Simulation summary

Formula & Symmetry & Case & Method & Remark & Result & experiment \\
\hline
AlCCoFe2 & No. 123 & - & LDA & doubtful & G_VRH 162.5 GPa; Young's modulus (Voigt–Reuss–Hill average) 406.3 GPa; c11 599.0 GPa; c12 122.0 GPa; c13 121.1 GPa; c33 520.9 GPa & - \\
S2VZr & No. 51 & on the lattice of ZrTiS2 & HSE06 & - & net magnetization 0.4 μ_B/atom & - \\
CoPtTi6 & No. 139 & +2% biaxial strain in the (001) plane, other dimensions held & PBEsol & doubtful: the average over energy may be far from the value at the Fermi level itself, and can even change the other way & density of states N(E) averaged over approximately E_F ± 0.2 eV 1.277 states/eV per atom & - \\
Al2Ga4PSb5 & No. 146 & - & HSE06 & - & average volume per atom 27 Å³ per atom & - \\
HfSn2 & No. 63 & +4.5% shear strain between [001] and [010] & r2SCAN-L & - & density of states N(E) averaged over approximately E_F ± 0.2 eV 0.370 states/eV per atom; strain energy 6.868 meV atom⁻¹; shear stress 1.967 GPa & - \\
AgIMg2O6 & No. 146 & R3 order with 25% unlike pairs & SevenNet-0 (machine-learned potential) & - & energy per atom referenced to the R3-ordered phase with 100% unlike pairs 41.67 meV atom⁻¹ & - \\
O8Ru3Ta & No. 12 & at 5 GPa & PBEsol & - & average volume per atom 11 Å³ per atom & - \\
FeNb3 & No. 123 & - & MACE-MPA-0 (machine-learned potential) & - & softest optical mode frequency at q = 0 (negative if unstable) 145.9 1/cm & - \\
zincblende InSb & - & +1.6% biaxial strain in the (110) plane & PET-MAD-S 1.6 (machine-learned potential) & - & average volume per atom 36 Å³ per atom & unstrained InSb (F-43m): volume 33.98 Å³/atom (diffraction) \\
PbZrO3 & P4mm & - & r2SCAN & - & average volume per atom 15 Å³ per atom & PbZrO3 (Pbam): volume 14.25 Å³/atom (300 K, diffraction) \\
Cu2Se3 & No. 63 & - & r2SCAN+rVV10 & - & density of states N(E) averaged over approximately E_F ± 0.2 eV 0.475 states/eV per atom & - \\
GaCl3 & P-1 & at 8 GPa & r2SCAN+rVV10 & - & average volume per atom 20 Å³ per atom & GaCl3 (C2/m) at ambient pressure: volume 29.31 Å³/atom (diffraction) \\
CaF6Rh & No. 166 & - & r2SCAN & - & net magnetization 0.1 μ_B/atom & - \\
LiNbO3-type MgO3Ti & - & - & SevenNet-0 (machine-learned potential) & - & ΔE_f -3.0 eV per atom & MgO3Ti (geikielite, rhombohedral, R-3): formation enthalpy -1573 kJ/mol (298 K) \\
Al6As3GaSb4 & No. 160 & - & PBEsol0 & - & computed bandgap 1.6 eV & - \\
Cr2CuSe4 & No. 227 & -2.25% uniaxial strain along [111] & LDA & - & net magnetization 0.7 μ_B/atom & unstrained Cr2CuSe4 (Fd-3m): saturation moment per atom 0.68 μB (5 K, magnetometry) \\
Cu2O2Sr & No. 141 & - & MACE-MPA-0 (machine-learned potential) & - & ΔE_f -1.5 eV per atom & - \\
C3CrTaZr & No. 44 & - & r2SCAN & - & ΔE_f -0.5 eV per atom & - \\
CaIn2O6Si & No. 9 & -3.6% biaxial strain in the (001) plane & PBEsol & - & electron effective mass 0.33 m₀ & - \\
IrW3 & No. 223 & - & r2SCAN & - & density of states N(E) averaged over approximately E_F ± 0.2 eV 0.879 states/eV per atom & - \\
AlHfN & No. 129 & - & r2SCAN & - & density of states N(E) averaged over approximately E_F ± 0.2 eV 0.287 states/eV per atom; G_VRH 95.65 GPa; Young's modulus (Voigt–Reuss–Hill average) 236.3 GPa; c11 349.6 GPa; c12 147.4 GPa; c13 87.69 GPa & - \\
Co3Pt4Cu5 & P3m1 & - & rVV10 & - & density of states N(E) averaged over approximately E_F ± 0.4 eV 0.775 states/eV per atom; spin polarisation near the Fermi level -34.86 %; highest spin moment of any atom 1.805 Bohr magnetons & - \\
Mo2Ir3Co3 & Pm & +1.5% uniaxial strain along [100] & PET-OMat-S (machine-learned potential) & - & average volume per atom 13 Å³ per atom & - \\
Ta7Ti & No. 123 & +2% uniaxial strain along [001] & PBEsol & - & density of states N(E) averaged over approximately E_F ± 0.2 eV 1.546 states/eV per atom; strain energy 2.611 meV atom⁻¹; σ_uniaxial (tensile > 0) 2.300 GPa & - \\